DFT results

Pt3Ag(11-20) slab (R-3m), 6.9 Å thin film; hybrid DFT (HSE06); calculated E_g: 0.00 eV
YAl3O6, (100)-oriented film, roughly 10 angstroms thick, using the ordered phase's crystallographic axes; DFT (r2SCAN); calculated E_g: 3.23 eV
MgNbRuAl (F-43m), (110) surface, 17.7 Å film; DFT (PBEsol); calculated E_g: 0.00 eV
Au2SnBi2 (P21/m); OFR2; calculated E_g: 0.00 eV
Ta6Ru5Rh, (100)-oriented film, thickness ≈ 12 Å, indexed as {110} in the underlying tetragonal cell; hybrid DFT (HSE06); calculated E_g: 0.00 eV
Cd2HgSSe2(100) slab (I-4m2), 8.5 Å thin film; DFT-LDA; calculated E_g: 0.89 eV
Ba2CaTaO6 (C2/m); OFR2; calculated E_g: 0.00 eV
Sc2CuGa2 (C2/m), (010) surface, 8.2 Å film; AM05; calculated E_g: 0.00 eV
Pb5CdS6 (C2/m); DFT (r2SCAN); calculated E_g: 1.13 eV
ordered Mg0.5Cd0.5S(100) slab (Pna21), 3.5 Å thin film; DFT-LDA; calculated E_g: 2.69 eV
Sr3Al2Ge2, (010)-oriented film, ~7 Å thick, outermost Al replaced by Ga; hybrid DFT (HSE06); calculated E_g: 0.00 eV
IrRhNi2Al4, (11-20)-oriented film, ~8 Å thick ({110} of the parent cubic lattice), outermost Al replaced by Ag; hybrid DFT (HSE06); calculated E_g: 0.00 eV
Mg7In2(11-20) slab (P-31m), 11.0 Å thin film; hybrid DFT (HSE06); calculated E_g: 0.00 eV
CsMgKTe2 (C2/m); r²SCANh; calculated E_g: 2.51 eV
SrAu2ZnSn(100) slab (I-4m2), 4.4 Å thin film; HISS; calculated E_g: 0.00 eV
BaI4(100) slab (P-1), 11.5 Å thin film; DFT (r2SCAN); calculated E_g: 1.76 eV
MnAlGe (I4mm); DFT (r2SCAN); calculated E_g: 0.70 eV; vs measured: MnAlGe (P4/nmm): band gap 0 eV (metallic, no gap)
Zn3SSe2 (I-4m2); HISS+SOC; calculated E_g: 2.89 eV
VAsTe (Immm); PBEsol+DMFT; calculated E_g: 0.00 eV
Mn3Rh, (111) film, about 8 Å thick; DFT (PBEsol); calculated E_g: 0.00 eV
hexagonal K3Bi (P63/mmc); HISS+SOC; calculated E_g: 0.17 eV
CsNiBr3 (P63/mmc); hybrid DFT (HSE06); calculated E_g: 3.44 eV
MgPt2Al(100) slab (I4/mmm), 6.1 Å thin film; vdW-DF3-opt2; calculated E_g: 0.00 eV
Mg4Sc5Al (P4/mmm); hybrid DFT (HSE06); calculated E_g: 0.00 eV